Simulation summary

compound; space group; measured; method; result
TlPdDy; P-62m; volume 21.39 Å³/atom (diffraction); DFT (r2SCAN); volume 21.9 Å³ per atom
LaSe2; P21/c; LaSe2 (P21/c): band gap 1.06 eV (film, optical transmission); r²SCAN+rVV10; calculated band gap 0.45 eV
VNb8Pr7O32; C2; -; DFT (r2SCAN); density 5.97 g/cm³
AlGaSe3; Cc; -; a fit to the RPA's screening (on r²SCAN's bands); inverse range of the screening 1.20 Å⁻¹